Simulation summary

With HSE06, we obtain for a substitutional Sc impurity at the Sr site (site 1 of 2) in Sr6S5Se (space group No. 12) (1 out of 24) a calculated E_gap (HOMO-LUMO) of 0.000 eV.
With r2SCAN+D3(BJ)-ATM, we obtain for a neutral S-site vacancy (site 3 of 5) in MgZn5S5Se (space group No. 156) (pure-element reservoirs, 36-atom supercell) a formation energy E_f of 4.5 eV.
Calculations on Zr2Ru3PdSi3(110) surface (space group No. 38) (t_film = 7.1 Å) with HSE12 yield a calculated bandgap of 0.0 eV.
Calculations on an ultrathin sheet of SiAsS (space group No. 2) (number of layers: 1) with HLE17 yield an ionisation energy of 6.9 eV.
With MS0, we obtain for a substitutional S impurity at the O site in zircon (ZrSiO4) (1 out of 32) (remark: doubtful: it includes the strain energy of another functional's geometry) a substitution energy of 5.4 eV.
With vdW-DF3-opt2, we obtain for Ti8Si2C3N (space group No. 8) a calculated bandgap of 0.0 eV.
With LDA, we obtain for PbS(11-20) surface (space group No. 194) (t_film = 12.2 Å) a CBM depth below vacuum of 4.0 eV. As measured, PbS (Fm-3m) has an electron affinity of 4.6 eV (300 K).
Calculations on FeSbTe (space group No. 62) with PBEsol (remark: not the ground state) yield a crystallographic density D_x of 6.266 g/cm^3, a mean distance to the closest neighbouring atom of 2.453 angstrom, an a of 12.99 angstrom, a length of lattice vector b of 4.365 angstrom, a c-axis lattice parameter of 5.704 angstrom and an average nearest-neighbor distance around Fe (CN = 4) of 2.480 angstrom. In the lab, FeSbTe (arsenopyrite type, P21/c) shows a density of 7.97 g/cm³ (298 K, X-ray density).
Calculations on a neutral O-site vacancy in SrIrRhO6 (space group No. 149) (supercell size: 27 atoms) with r2SCAN yield a near-Fermi-level density of states (DOS, window half-width ≈ 0.4 eV) of 0.446 states/eV per atom, a spin polarization around the Fermi energy of 15.77 %, a total magnetic moment per cell of 4.1 μB and a largest single-site spin moment (m_max) of 0.996 μB.
Calculations on Ag2Cu(001) surface (space group No. 129) (t_film = 11.1 Å) with HSE06 yield a calculated bandgap of 0.0 eV.
With HSE06, we obtain for V3WRh8 (space group No. 12) (remark: doubtful: it includes the strain energy of another functional's geometry) a ΔH_mix relative to WRh2 (I4/mmm) and VRh2 (I4/mmm) of -1.652 meV atom⁻¹.
With r2SCAN+SOC, we obtain for a substitutional Cu impurity at the Ag site in Y4AgIn (space group No. 123) (1 out of 4) a substitution energy of 0.3 eV.
With MACE-MPA-0 (machine-learned potential), we obtain for NiTi martensite (remark: doubtful) a volume per atom of 14 Å³/atom. When it is measured, the volume is 13.68 Å³/atom (diffraction).
Calculations on a neutral Ba-site vacancy in Ba2HfFeO6 (space group No. 225) (supercell size: 30 atoms) with HISS yield a total magnetic moment per cell of 10 μB and a largest single-site spin moment (m_max) of 3.656 μB.
With HSE06, we obtain for the (010) surface of BaZnO2 (space group Pna21) (7.3 Å film) a γ_surf of 0.5 J m-2.
Calculations on a neutral Sn-site vacancy (6-fold site) in ordered K0.5Na0.5SnCl3 (space group No. 146) (supercell size: 40 atoms) with RS-DDH (remark: doubtful) yield a calculated maximum gap around the Fermi energy of 2.361 eV.
With PBEsol, we obtain for a substitutional Li impurity at the Zn site in Nb4ZnSnC2 (space group No. 187) (1 out of 4) a near-Fermi-level density of states (DOS, window half-width ≈ 0.4 eV) of 0.515 states/eV per atom.
With r2SCAN-L, we obtain for a substitutional Br impurity at the C site in tetragonal YC2 (1 out of 16) (remark: doubtful: it includes the strain energy of another functional's geometry) a substitution energy of 2.7 eV.
With HSE06, we obtain for a neutral Hf-site vacancy (site 1 of 3) in Hf2TiN2O3 (space group No. 38) (supercell size: 48 atoms) an average displacement of first-nearest-neighbor atoms away from the defect site of 0.185 angstrom and a maximum host-atom displacement of 0.352 angstrom.
With HISS, we obtain for a neutral Zr-site vacancy (site 2 of 3) in Zr5P2Se4 (space group No. 12) (supercell size: 33 atoms) a near-Fermi-level density of states (DOS, window half-width ≈ 0.4 eV) of 0.289 states/eV per atom.
Calculations on BaMo3Te3 (space group No. 176) with PET-OMat-S (machine-learned potential) yield an enthalpy of formation of -0.6 eV/atom.
Calculations on ZrTiMoPd(110) surface (space group No. 216) (t_film = 9.1 Å) with r2SCAN+SOC yield a calculated bandgap of 0.0 eV.
Calculations on GeSiC(110) surface (space group No. 109) (t_film = 14.2 Å) with r2SCAN yield a mean distance to the closest neighbouring atom of 1.924 angstrom, a z_max − z_min of the slab's atomic positions of 13.40 angstrom and a smallest interatomic separation of 1.747 angstrom.
With HSE06, we obtain for a neutral Ta-site vacancy (site 2 of 4) in ordered Ta1.6Nb0.4C (space group No. 2) (supercell size: 30 atoms) a near-Fermi-level density of states (DOS, window half-width ≈ 0.4 eV) of 0.284 states/eV per atom.
With HSE06, we obtain for a neutral Rh-site vacancy in Ti3Rh2NiGaAl2 (space group No. 38) (pure-element reservoirs, 27-atom supercell) (remark: doubtful: it includes the strain energy of another functional's geometry) a formation energy E_f of 4.0 eV.
With HSE06, we obtain for a substitutional Bi impurity at the Sn site in Hf4NiSn (space group No. 124) (1 out of 4) a substitution energy of 0.6 eV.
With r2SCAN+D3(BJ), we obtain for HfTaCN(11-20) surface (space group No. 156) (t_film = 7.7 Å) a near-Fermi-level density of states (DOS, window half-width ≈ 0.2 eV) of 0.448 states/eV per atom.
With r2SCAN, we obtain for a substitutional Al impurity at the Si site (6-fold site) in TiCoSi4 (space group No. 166) (1 out of 16) an a of 3.634 angstrom, a c-axis lattice parameter of 22.95 angstrom, an average bond length at the dopant site (6 nearest neighbors) of 2.452 angstrom and a lattice volume change on a per-atom basis of 0.933 %.
With HISS, we obtain for ordered In0.5Ga0.5S(100) surface (space group No. 15) (t_film = 11.7 Å) (remark: doubtful: it includes the strain energy of another functional's geometry) a γ_surf of 0.0 J m-2.
Calculations on a substitutional Se impurity at the As site (site 2 of 2) in Ba2GeAs2 (space group No. 14) (1 out of 16) with PBEsol (remark: doubtful: the moment doesn't fit the electron count, so bands are partly filled on this k-mesh) yield a total magnetic moment per cell of 0.825 μB and a largest single-site spin moment (m_max) of 0.063 μB.
Calculations on a (100) film of LaZn2GaAl (about 10 Å thick ({100} on the underlying tetragonal axes), with In for the outermost Al) with r2SCAN yield an E_vac − E_F of 4.0 eV.
With revTPSS, we obtain for a substitutional Al impurity at the B site in TaMo2B2 (space group No. 127) (1 out of 12) (remark: doubtful: it includes the strain energy of another functional's geometry) a substitution energy of 2.0 eV.